DFT results

AlB2-type CrB2 (space group No. 191) by PBE0 -> incompressibility 244 GPa [measured: bulk modulus = 230 GPa (powder, high-pressure X-ray diffraction)]
monoclinic TlGaSe2 (space group No. 15) by PBE+D3 (remark: D3 may have made this false; it relaxed far from the starting structure) -> volume 29 Å^3/atom [measured: volume = 28.00 Å³/atom (diffraction)]